{"compound": "Si3C", "space_group": "P-4m2", "system": "-0.8% biaxial strain in the (001) plane", "method": "r2SCAN meta-GGA", "average volume per atom [Å³ per atom]": 15}
{"compound": "rhombohedral Bi3SbSe2Te4", "space_group": "R3m, No. 160", "method": "HSE06+D3(BJ)", "average volume per atom [Å³ per atom]": 30}
{"compound": "tetragonal PtNi4Al5", "space_group": "P4/mmm, No. 123", "method": "rSCAN", "average volume per atom [Å³ per atom]": 12}
{"compound": "trigonal Hf2Zr3N4", "space_group": "P-3m1, No. 164", "method": "r2SCAN meta-GGA", "average volume per atom [Å³ per atom]": 13}
{"compound": "chalcopyrite CuInTe2", "method": "DFT-LDA", "average volume per atom [Å³ per atom]": 28, "experiment": "volume 29.33 Å³/atom (diffraction)"}
{"compound": "tetragonal Zr2Si", "space_group": "I4/mcm, No. 140", "method": "MS0", "average volume per atom [Å³ per atom]": 19, "experiment": "volume 19.39 Å³/atom (diffraction)"}
{"compound": "orthorhombic ScZnRhO4", "space_group": "Imma, No. 74", "system": "+0.75% biaxial strain in the (100) plane", "method": "MACE-MPA-0 (machine-learned potential)", "average volume per atom [Å³ per atom]": 12}
{"compound": "trigonal Ta2Nb2CN", "space_group": "P-3m1, No. 164", "method": "r2SCAN meta-GGA", "average volume per atom [Å³ per atom]": 14}
{"compound": "rhombohedral BaCrF6", "space_group": "R-3m, No. 166", "system": "at 8 GPa", "method": "DFT (PBEsol)", "average volume per atom [Å³ per atom]": 12, "experiment": "BaCrF6 (R-3m) at ambient pressure: volume 13.83 Å³/atom (diffraction)"}
{"compound": "Nb11Os", "space_group": "Immm", "method": "vdW-DF3-opt1", "average volume per atom [Å³ per atom]": 17}
{"compound": "orthorhombic ordered Sn0.25Si0.25Ge0.5", "space_group": "Pmm2, No. 25", "method": "DFT-LDA", "average volume per atom [Å³ per atom]": 24}
{"compound": "tetragonal CsZn4BiAs2", "space_group": "P4/mmm, No. 123", "system": "-1% uniaxial strain along [001]", "method": "r2SCAN meta-GGA", "average volume per atom [Å³ per atom]": 25}
{"compound": "hexagonal TiNbAl", "space_group": "P63/mmc, No. 194", "method": "DFT (PBEsol)", "average volume per atom [Å³ per atom]": 16}
{"compound": "rhombohedral SnZrCl6", "space_group": "R-3, No. 148", "method": "r2SCAN meta-GGA", "average volume per atom [Å³ per atom]": 28}
{"compound": "PdSiS3", "space_group": "C2/m", "system": "-1.5% uniaxial strain along [010]", "method": "DFT-LDA", "average volume per atom [Å³ per atom]": 19}
{"compound": "tetragonal SrMg2ZnGa", "space_group": "I4mm, No. 107", "method": "DFT-LDA", "average volume per atom [Å³ per atom]": 23}